DFT results

Within DFT (PBEsol), sphalerite (zinc monosulfide) is found to have a V/N of 19.2 A^3/atom. Measurements on it find a volume of 19.78 Å³/atom (diffraction).

cubic perovskite BiAlO$_{3}$ [Pm-3m] was studied in DFT (PBEsol) (remark: doubtful), where its direction-averaged hole mass m$_{h}$ (harmonic mean) equals 1.211 mₑ.

antifluorite dilithium oxide was studied in MACE-MPA-0 (machine-learned potential), where its V/N equals 8.4 A^3/atom. Measurements on Li2O (Fm-3m) find a volume of 8.22 Å³/atom (diffraction).

Within DFT (PBE), NiIr [P4/mmm] (remark: doubtful: the cell and its end members may not have kept one structure) is found to have a mixing energy relative to Ir and Ni in the Fm-3m structure of 38.37 meV/atom.

Fe$_{2}$PtCo [Pmmm] was studied in EAM (force field), where its V/N equals 11.9 A^3/atom.

AlGaN$_{2}$(100) surface [Pca2$_{1}$] (slab thickness = 13.7 Å) was studied in PW91 (remark: doubtful: it includes the strain energy of another functional's geometry), where its surface energy equals 1.95 J/m².

IrAl$_{3}$ [P6$_{3}$/mmc] was studied in DFT-LDA, where its density of electronic states g(E) within roughly 0.4 eV on either side of the Fermi level equals 0.230 states/eV per atom.

A two-dimensional structure of InGaSe$_{2}$ [R3m] (3L) was studied in DFT-LDA (remark: doubtful), where its valence band maximum below the vacuum level equals 5.79 eV.

Within PBE0@PBE, GeSiO$_{4}$ [P2$_{1}$/c] is found to have a calculated E$_{gap}$ of 5.59 eV.

MnFeGe$_{2}$(001) surface [P2$_{1}$] (slab thickness = 9.4 Å) was studied in DFT (PBE), where its density of electronic states g(E) within roughly 0.2 eV on either side of the Fermi level equals 0.652 states/eV per atom, its spin polarization P close to the Fermi level equals -34.79 % and its largest local magnetic moment (spin contribution) equals 2.430 μ_B.

Within r2SCAN meta-GGA, Cd$_{2}$HgSTe$_{2}$ [Imm2] is found to have a direction-averaged hole mass m$_{h}$ (harmonic mean) of 0.148 mₑ.

Na2GeS3 [Cmc21] was studied in MACE-MPA-0 (machine-learned potential), where its Θ$_{D}$ (elastic) equals 250.4 K.

A two-dimensional structure of yttrium monochloride [R-3m] (3L) was studied in PBE+D3(BJ), where its density of electronic states g(E) within roughly 0.2 eV on either side of the Fermi level equals 1.596 states/eV per atom.

Neutral V$_{\mathrm{Si}}$ (site 8 of 8) in Si$_{2}$GeN$_{4}$ [P1] (vs. pure elements, 28 atoms/cell) was studied in DFT (PBE) (remark: doubtful: it includes the strain energy of another functional's geometry), where its E$_{form}$ equals 11.31 eV.

Within DFT (PBE), YGaSc$_{3}$InN$_{6}$ [Cm] (remark: doubtful: it includes the strain energy of another functional's geometry) is found to have a heat of formation of -1.11 eV/atom.

A two-dimensional structure of tantalum disulphide [R-3m] (3L) was studied in WC (remark: doubtful: the differences between the cells may be largely numerical noise or rounding), where its density of electronic states g(E) within roughly 0.2 eV on either side of the Fermi level equals 0.486 states/eV per atom.

A two-dimensional structure of Hg$_{2}$GeO$_{4}$ [Fddd] (1 layer thick) was studied in optB88-vdW, where its calculated lowest direct band-gap energy E$_{dir}$ equals 2.819 eV.

Within vdW-DF, N substituting for O (site 3 of 4) in ScInSi2O7 [C2] (14.3% N) is found to have a net magnetic moment of the simulation cell (spin only) of 1 μ_B and a largest local magnetic moment (spin contribution) of 0.756 μ_B.

Within PBEsol+D3(BJ), N$_{\mathrm{O}}$ in stishovite (silicon(IV) oxide) (doped with 25% nitrogen) is found to have a net magnetic moment of the simulation cell (spin only) of 0.966 μ_B and a largest local magnetic moment (spin contribution) of 0.542 μ_B.

Nb$_{\mathrm{W}}$ in cubic double perovskite barium magnesium tungstate (1 of 4 replaced) was studied in DFT (PBE), where its lattice parameter along the a axis equals 8.195 Å, its mean dopant-site bond length (CN = 6) equals 2.008 Å and its atomic volume change ΔΩ/Ω$_{0}$ equals 0.750 %.

The (010) surface of Ca2GaSn [Amm2] (4.5 Å film) was studied in DFT (PBEsol), where its mean NN distance equals 2.834 Å, its slab thickness between the outermost nuclei equals 3.579 Å and its minimum interatomic distance equals 2.665 Å.

Neutral Se$_{\mathrm{S}}$ (site 1 of 4) in Sn$_{2}$S$_{2}$SeTe [P3m1] (periodic cell with 36 atoms) was studied in PBE+D3(BJ), where its average outward movement of the atoms coordinating the defect site equals 0.038 Å and its largest host-atom relaxation distance equals 0.065 Å.

CdZnTe$_{2}$(11-20) surface [R3m] (slab thickness = 6.8 Å) was studied in MACE-MPA-0 (machine-learned potential), where its surface energy equals 0.17 J/m².

Within r2SCAN+rVV10, a two-dimensional structure of CaSiTe$_{3}$ [R3m] (2L) (remark: doubtful) is found to have a workfunction of 4.90 eV.

SnGeO$_{4}$(001) surface [I4$_{1}$/a] (slab thickness = 8.0 Å) was studied in DFT (PBEsol), where its EA equals 6.62 eV.

hafnium(IV) oxide(100) surface [Pca2$_{1}$] (slab thickness = 7.9 Å) was studied in DFT (PBE), where its mean NN distance equals 2.001 Å, its slab thickness between the outermost nuclei equals 7.385 Å and its minimum interatomic distance equals 1.966 Å.

CoCuAl3 [P3m1] was studied in SevenNet-l3i5 (machine-learned potential), where its heat of formation equals -0.44 eV/atom.

A two-dimensional structure of SnPtSeS$_{3}$ was studied in DFT-LDA, where its valence band maximum below the vacuum level equals 5.88 eV.

Within PBE+D3(BJ), the (100) surface of Ag3Sb [Pmmn] (7.2 Å film) (remark: doubtful: it includes the strain energy of another functional's geometry) is found to have a surface energy of 0.97 J/m².

Within DFT (PBE), VMoGe$_{4}$(100) surface [P2$_{1}$/m] (slab thickness = 12.6 Å) is found to have a workfunction of 4.58 eV.

Y$_{2}$CO(10-10) surface [R-3m] (slab thickness = 6.0 Å) was studied in DFT (PBEsol), where its surface energy equals 2.19 J/m².

Within PBE0@PBE, Hf$_{2}$N$_{2}$O(001) surface [C2/c] (slab thickness = 4.8 Å) is found to have a calculated E$_{gap}$ of 2.18 eV.